Calculated properties

When LiNaH₂ in P4/mmm, no. 123 is calculated with PBEsol, the c13 is 13.30 GPa, the c33 is 63.82 GPa, the c44 is 29.98 GPa, the νH is 0.147, the polycrystalline longitudinal elastic wave velocity vl is 7.478 km/s and the transverse wave speed cT in a polycrystalline solid is 4.812 km/s. When WV₄CN₄ in P3m1, no. 156 is calculated with PET-OMat-S (machine-learned potential), the formation enthalpy is -0.89 eV atom⁻¹. When PtNiSi2 in Pmc21 (at 10 GPa) is calculated with r2SCAN (remark: without LO-TO splitting), the highest optical phonon frequency at Γ is 435 cm⁻¹. When HgCdMg₂Te₄ in Cm, no. 8 (-1% biaxial strain parallel to (010)) is calculated with GLLB-SC, the conduction-band effective mass is 0.15 m_0. We ran GFN1-xTB (tight binding) on Ga₃InO₆ in Cm, no. 8 (+2.25% [010] uniaxial strain) and found that its atomic volume is 12.0 Å3/atom. When Na₃SbAs₂Cl₂ in Fmm2, no. 42 (at a pressure of 6 GPa) is calculated with PBEsol, the longest Na–neighbour distance in the first coordination sphere is 3.244 angstrom and the relative volume change is -14.46 %. We ran r2SCAN on ZnHg₂CdTe₄ in Pmm2, no. 25 and found that its longest Hg–neighbour distance in the first coordination sphere is 2.842 angstrom. When BN in P6₃/mmc, no. 194 (ε_biax = +3.6% in the (0001) plane, all other strains zero) is calculated with rVV10, the strain energy Es is 70.88 meV/atom and the direction-averaged in-plane stress σip (positive for tension) is 31.69 GPa. Experimentally, unstrained As2S3 (P-1) has a volume of 24.42 Å³/atom (diffraction). We ran MACE-MPA-0+D3(BJ) (machine-learned potential) on As2S3 in P-1 (-0.75% uniaxial strain along [100]) (remark: doubtful: a label or description may not fit the structure that was computed) and found that its atomic volume is 24.0 Å3/atom. We ran PBE on Sc2YN3 in P-3m1 (remark: doubtful: it includes the strain energy of another functional's geometry) and found that its formation enthalpy is -1.80 eV atom⁻¹. We ran LDA on GaInSe₂ in R3m, no. 160 (at a pressure of 6 GPa) and found that its atomic volume is 22.7 Å3/atom. We ran r2SCAN on SnHfS₄ in P-3m1, no. 164 (-1.6% [11-20] uniaxial strain) (remark: doubtful) and found that its reciprocal of the direction-averaged inverse hole effective mass is 0.400 m_0.